Computed values

r2SCAN meta-GGA run on Ag-Pt-Pd compound Ag2PtPd in P4/mmm finished: mass density = 13.32 g/cm3, nearest-neighbor distance averaged over all atoms = 2.792 angstrom, cell parameter a = 2.792 angstrom, length of lattice vector c = 8.266 angstrom, mean Ag-site bond distance (CN = 12) = 2.836 angstrom
r2SCAN meta-GGA run on B1 BaTe, (001) plane strained biaxially by +1.5% finished: average volume per atom = 45 A^3/atom; vs experimental value: unstrained BaTe (Fm-3m): volume 42.62 Å³/atom (diffraction)
rVV10 run on Ti3Sn2S5Se5 in P3m1, at 2 GPa finished: lowest zone-center optical phonon frequency (negative if imaginary) = 18.05 1/cm
HSE12 run on BaSrAg4S4 (barium strontium silver sulfide) in C2/m finished: computed VBM–CBM gap = 2.2 eV
r2SCAN+D3(BJ) run on NaLi3H4Se4 in C2 (remark: doubtful: it includes the strain energy of another functional's geometry) finished: formation energy = -0.7 eV/atom
DFT (PBEsol) run on Be3CdZn2Te6 in P3m1 finished: electron effective mass m* = 0.33 m_0
DFT-LDA run on 2H-SiC in P63mc, +1.6% biaxial strain in the (11-20) plane finished: orientationally averaged electronic relative permittivity ε_r,∞ = 7.146, polarization-averaged long-wavelength refractive index = 2.673; vs experimental value: unstrained SiC (2H, P63mc): refractive index 2.6686 (at 500 nm); unstrained SiC (P63mc): electronic permittivity 6.51 (in the basal plane, long-wavelength limit of Cauchy fit to measured indices)
SOGGA run on TiSTe in P-3m1 finished: average DOS within approximately ±0.2 eV of the Fermi level = 0.498 states/eV per atom